{"compound": "NiCo2RuSi8", "space_group": "P4/mmm, tetragonal", "system": "ε_biax = +1% in the (001) plane", "method": "HSE06", "computed bandgap [eV]": 0.00}
{"compound": "NiMoZrSi3", "space_group": "Amm2, orthorhombic", "method": "WC", "computed bandgap [eV]": 0.00}
{"compound": "Zr2S2SeTe", "space_group": "Cm, monoclinic", "method": "HSE03", "computed bandgap [eV]": 0.62}
{"compound": "bixbyite In2O3", "space_group": "Ia-3", "method": "HSE06", "computed bandgap [eV]": 2.61, "observed": "band gap = 2.8 eV (indirect)"}
{"compound": "LaYH4", "space_group": "P4/mmm", "system": "1 + 1 superlattice", "method": "r²SCAN", "computed bandgap [eV]": 0.00}
{"compound": "Zr2Hf3SSe9", "space_group": "P3m1, trigonal", "method": "LDA", "computed bandgap [eV]": 0.00}
{"compound": "Zn4SeS2Te", "space_group": "I-4", "system": "-1% biaxial strain in the (100) plane", "method": "r²SCAN", "computed bandgap [eV]": 2.02}
{"compound": "CsClF2", "space_group": "C2/m, monoclinic", "method": "HSE06", "computed bandgap [eV]": 5.63}
{"compound": "AlIn3PNSb2", "space_group": "Pm, monoclinic", "method": "r²SCAN", "computed bandgap [eV]": 0.00}
{"compound": "hexagonal molybdenum phosphide", "system": "shear strain of +1.5% between the [11-20] and [1-100] directions", "method": "HSE06", "computed bandgap [eV]": 0.00, "observed": "unstrained MoP (P-6m2): band gap = 0 eV (a metal, no gap)"}
{"compound": "Heusler YAu2In", "space_group": "Fm-3m", "method": "HISS", "computed bandgap [eV]": 0.00}
{"compound": "B2NP", "space_group": "Pmn21, orthorhombic", "method": "GFN1-xTB (tight binding)", "computed bandgap [eV]": 1.96}